Q: What does DFT (LDA) give for SbNO2Cl6 (Cmmm, orthorhombic) (remark: doubtful)?
A: The directional harmonic mean hole mass ⟨1/mh*⟩⁻¹ is 1.641 m0.

Q: What does DFT (r2SCAN) give for LaCuO3 (R-3c, rhombohedral) (+1% biaxial strain in the (0001) plane)?
A: The cell parameter a is 5.551 angstrom, the unit-cell parameter c is 13.05 angstrom, the density is 7.164 g/cc, the average nearest-neighbour interatomic distance is 2.063 angstrom, the min. Cu–1NN distance is 1.960 angstrom and the d_max from Cu to its first coordination shell is 1.960 angstrom.
Measurements on unstrained LaCuO3 (R-3c) find a = 5.499, c = 13.217 Å (diffraction).

Q: What does DFT-PBEsol give for CaZn2O3 (Immm) (on the lattice of SrZn2O3)?
A: The electron effective mass m* is 0.25 m0.

Q: What does rev-vdW-DF2 give for Ge3SSe2Te3 (P3m1, trigonal)?
A: The density of electronic states g(E) within roughly 0.2 eV on either side of the Fermi level is 0.540 states/eV per atom.

Task: estimate the DFT (LDA) result for NpAs2 (P4/nmm, tetragonal).
Answer: E_form -0.39 eV/atom

Q: What does DFT-PBEsol give for ZnN2O6 (Pa-3, cubic) (-2.4% uniaxial strain along [110]) (remark: doubtful)?
A: The electron effective mass m* is 7.82 m0.

Task: estimate the PET-MAD-S 1.6 (machine-learned potential) result for Fr2AgCl6 (Fm-3m) (at 6 GPa).
Answer: volume per atom 25.5 Å^3/atom

Task: estimate the DFT-PBEsol result for Cs2Eu2PAs (P4mm, tetragonal).
Answer: density 5.207 g/cc, average nearest-neighbour interatomic distance 3.162 angstrom, cell parameter a 5.154 angstrom, unit-cell parameter c 8.113 angstrom and mean Eu-site bond distance (CN = 4) 2.973 angstrom

Task: estimate the DFT-PBEsol result for In3B2SbAs4 (Imm2).
Answer: E_form 0.21 eV/atom

Task: estimate the CHGNet 0.3.0 (machine-learned potential) result for GdNbO4 (I41/a) (-1.2% biaxial strain in the (001) plane).
Answer: volume per atom 13.0 Å^3/atom

Task: estimate the DFT-PBEsol result for FeN (I4/mmm).
Answer: compression modulus 250 GPa
Experiment gives FeN (P63/mmc) a bulk modulus of 198 GPa (synchrotron powder XRD in a diamond anvil cell).

Task: estimate the vdW-DF-C09 result for C3H3BrO2 (Cmc21) (at 3 GPa) (remark: doubtful).
Answer: electron effective mass m* 3.11 m0

Q: What does hybrid DFT (HSE06) give for LaAgSbF (P4/nmm, tetragonal) (-3% uniaxial strain along [001])?
A: The theoretical lowest direct bandgap is 0.281 eV.

Task: estimate the SevenNet-0 (machine-learned potential) result for Gd3Pt2In3 (P-62m).
Answer: compression modulus 76 GPa

Task: estimate the vdW-DF-cx result for Pt3Ir2Co5 (P3m1, trigonal).
Answer: magnetization M 0.89 μB per atom

Q: What does r2SCAN+D3(BJ) give for ZrSn2S4Se2 (Cm) (+0.8% uniaxial strain along [010])?
A: The volume per atom is 24.4 Å^3/atom.

Q: What does GAM give for PbHg4S5 (I4/mmm, tetragonal) (at 0.5 GPa)?
A: The density of electronic states g(E) within roughly 0.2 eV on either side of the Fermi level is 0.273 states/eV per atom.

Task: estimate the PBEsol+DMFT result for CaRh3Sn2 (P6/mmm, hexagonal).
Answer: max. long-lived d moment (PM state) 0.048 μB, largest instantaneous d-shell moment m_inst 1.116 μB and effective mass enhancement 1.104

Task: estimate the rVV10 result for Hf2Zr2Se7Te (Cm, monoclinic) (-1% uniaxial strain along [001]).
Answer: volume per atom 26.5 Å^3/atom

Q: What does DFT-PBEsol give for Rb2SBr4 (I4/mmm, tetragonal) (+3% shear strain between [100] and [001])?
A: The theoretical lowest direct bandgap is 1.886 eV.

Q: What does PET-OMAD-S (machine-learned potential) give for YBiO2Se (Cmcm, orthorhombic) (+2.4% biaxial strain in the (100) plane)?
A: The volume per atom is 18.1 Å^3/atom.

Q: What does hybrid DFT (HSE06) give for Ti2NbVO8F2 (Cm, monoclinic)?
A: The mean Ti-site bond distance (CN = 8) is 2.296 angstrom.

Task: estimate the DFT (r2SCAN) result for TiSiGe (Amm2, orthorhombic) (-0.75% biaxial strain in the (010) plane).
Answer: volume per atom 15.0 Å^3/atom

Task: estimate the PBEsol+D3(BJ) result for KNaSr2Cl6 (R3, rhombohedral) (+1.5% uniaxial strain along [11-20]).
Answer: electron effective mass m* 0.43 m0

Q: What does WC give for MnCrP2 (P63/mmc, hexagonal)?
A: The magnetization M is 0.29 μB per atom.

Q: What does DFT (LDA) give for In (P63/mmc, hexagonal)?
A: The density of electronic states g(E) within roughly 0.2 eV on either side of the Fermi level is 0.400 states/eV per atom.

Task: estimate the WC result for Ta5Mn4Co (P4/mmm) (at 16 GPa).
Answer: density of electronic states g(E) within roughly 0.2 eV on either side of the Fermi level 0.399 states/eV per atom, spin polarisation in the vicinity of the Fermi level 15.34 % and highest spin magnetic moment among all atomic sites 1.171 μB

Task: estimate the DFT (r2SCAN) result for Au5Cu3 (I4mm, tetragonal) (at 2 GPa).
Answer: density of electronic states g(E) within roughly 0.2 eV on either side of the Fermi level 0.259 states/eV per atom

Q: What does hybrid DFT (HSE06) give for ilmenite-type LiNbO3 (R-3) (+1.5% uniaxial strain along [1-100])?
A: The cell parameter a is 5.243 angstrom, the unit-cell parameter c is 14.27 angstrom, the density is 4.388 g/cc, the average nearest-neighbour interatomic distance is 1.924 angstrom, the min. Nb–1NN distance is 1.870 angstrom and the d_max from Nb to its first coordination shell is 2.130 angstrom.
As measured, unstrained LiNbO3 (R-3) has a = 5.212, c = 14.356 Å (diffraction). As measured, unstrained LiNbO3 (R3c) has a density of 4700 kg/m³ (single crystal, trigonal 3m).

Q: What does DFT (r2SCAN) give for wurtzite-derived Mg2PN3 (-0.75% uniaxial strain along [001])?
A: The volume per atom is 10.7 Å^3/atom.
Measurements on unstrained Mg2PN3 (Cmc21) find a volume of 10.87 Å³/atom (diffraction).

Q: What does HISS give for CaH2Se2 (P-3m1, trigonal) (on the lattice of CaH2S2)?
A: The theoretical lowest direct bandgap is 4.317 eV.

Q: What does r2SCAN+SOC give for ZrTiMo2Si2 (Pmn21, orthorhombic)?
A: The density of electronic states g(E) within roughly 0.4 eV on either side of the Fermi level is 0.465 states/eV per atom.